First-principles data

DFT-PBEsol gives HfO2 (Pbcn) an atomic volume of 12.1 Å³ per atom. As measured, HfO2 (P21/c) has a volume of 11.53 Å³/atom (diffraction).

hybrid DFT (HSE06) predicts that the (100) surface of ZrMnPt2 (I-4m2) (7.8 Å film) has a theoretical electronic band gap of 0.00 eV.